- InCl (indium monochloride) (space group Cmcm), (0 0 1) facet, 15.8 Å film: r2SCAN E$_{surf}$ 0.14 J m-2
- AlGa$_4$As$_5$ (space group I$\bar{4}$): PBEsol cell parameter a 8.995 Å, length of lattice vector c 5.689 Å, ρ 4.910 g cm⁻³, mean distance to the closest neighbouring atom 2.462 Å, average distance from Al to its 4 nearest neighbors 2.459 Å
- Cr2AlAs (space group P21), (100) surface, 4.7 Å film: PBEsol mean distance to the closest neighbouring atom 2.267 Å, z$_{max}$ − z$_{min}$ of the slab's atomic positions 4.008 Å, minimum distance between any two atoms 2.101 Å
- Zn$_5$S$_3$Se$_2$ (space group C2): PET-OMat-S (machine-learned potential) volume 21.5 Å3/atom
- BiPtTe (space group P2$_1$3), (0 0 1) facet, 13.5 Å film: PBE mean distance to the closest neighbouring atom 2.743 Å, z$_{max}$ − z$_{min}$ of the slab's atomic positions 11.89 Å, minimum distance between any two atoms 2.695 Å
- Pb$_2$SSe (space group P4/mmm), (1 1 0) facet, 9.0 Å film: PBEsol computed lowest direct band-gap energy E$_{dir}$ 0.618 eV; vs expt.: bulk PbS0.5Se0.5 (alloy, Fm-3m): band gap = 0.33 eV (300 K)
- VHfN$_2$ (space group P$\bar{6}$m2), neutral interstitial H, 32-atom cell, from the pure elements: SCAN (remark: doubtful: it includes the strain energy of another functional's geometry) formation enthalpy 0.37 eV
- PtSnS$_4$ (space group P2/m), isolated sheet, 3 layers: HSE06@PBE computed electronic band gap 1.86 eV
- CaMgTe2 (space group P3m1), (11-20) surface, 9.5 Å film: PBEsol computed lowest direct band-gap energy E$_{dir}$ 2.540 eV
- Sn$_2$NaAs$_2$ (space group R$\bar{3}$m): r2SCAN N(E) within ~0.2 eV of E$_F$ 0.296 states/eV per atom
- HfSSe (space group P2/m), isolated sheet, 1 layer: PBE+D3(BJ) ionisation energy 5.72 eV
- HfNbAl6 (space group C2/m), (010) surface, 3.9 Å film: PBE mean distance to the closest neighbouring atom 2.665 Å, z$_{max}$ − z$_{min}$ of the slab's atomic positions 2.135 Å, minimum distance between any two atoms 2.563 Å
- Sr$_2$SeS (space group P4/mmm), (1 1 0) facet, 15.5 Å film: PBE+D3(BJ) electron affinity 2.17 eV
- Al2PAs (space group R3m), (11-20) surface, 9.9 Å film: PBE E$_{surf}$ 0.78 J m-2
- ZrMoN2 (space group P-6m2), C substituting for N, 1 in 18: r²SCAN+D3(BJ) N(E) within ~0.4 eV of E$_F$ 0.428 states/eV per atom
- Ag (metallic silver) (space group R$\bar{3}$m): PBEsol volume 16.6 Å3/atom; vs expt.: Ag (Fm-3m): volume = 17.05 Å³/atom (293 K, diffraction)
- ReSSe (space group P$\bar{1}$), isolated sheet, 1 layer: HSE06@PBE computed lowest direct band-gap energy E$_{dir}$ 1.938 eV; vs expt.: bulk ReSSe (alloy, P-1): optical gap = 1.39 eV (exciton peak in optical absorption)
- Ni$_2$Pt$_3$CoFe$_2$ (space group R3m): PBE enthalpy of formation -0.03 eV/atom
- Ga2NAs (space group P3m1), neutral As vacancy, 36-atom cell: PBE N(E) within ~0.4 eV of E$_F$ 0.138 states/eV per atom
- C15 ZrCo2 (space group Fd-3m), Fe substituting for Co, 1 in 16: r2SCAN (remark: doubtful: the cells may be in different spin or electronic states, so their differences needn't come from the stated change) cell parameter a 6.956 Å, average distance from the impurity site to the 6 nearest atoms 2.445 Å, change in average atomic volume 5.256 %
- SnGeO$_4$ (space group Cmmm): r2SCAN volume 10.7 Å3/atom
- Zn2Sn2AsP3 (space group C2): optB86b-vdW (remark: doubtful: it includes the strain energy of another functional's geometry) enthalpy of formation -0.18 eV/atom
- AlTaO4 (space group C2/c), (010) surface, 15.0 Å film: HSE06@PBE computed lowest direct band-gap energy E$_{dir}$ 5.108 eV
- BaPd2As2 (space group P2/m), neutral Pd vacancy, 30-atom cell, from the pure elements: PBEsol formation enthalpy 0.92 eV
- Ga2Ge2O7 (space group C2/c), (001) surface, 4.6 Å film: HSE06@PBE ionisation energy 8.26 eV
- ScAlN2 (space group R-3m), (11-20) surface, 6.1 Å film: SCAN electron affinity 2.33 eV
- Co$_2$PdPt (space group Pmmm), (1 1 0) facet, 8.7 Å film: PBE magnetic moment per atom 1.16 μ_B/atom
- Ga2Al2GeO8 (space group C2/m), (001) surface, 7.6 Å film: WC electron affinity 5.54 eV
- Sn3ZnO4 (space group Pmm2), sheet, 3 layers: HSE06@PBE (remark: doubtful) electron affinity 2.82 eV
- NiFeN (space group P4/mmm), neutral Fe on the Ni site, 24-atom cell, from the pure elements: MACE-MPA-0 (machine-learned potential) formation enthalpy 0.13 eV
- PtSnZr$_2$S$_8$ (space group C2/m): rev-vdW-DF2 volume 22.3 Å3/atom
- GaCo$_4$Be$_2$Ge (space group R$\bar{3}$m), (11$\bar{2}$0) facet, 3.8 Å film: PBEsol E$_{vac}$ − E$_F$ 4.93 eV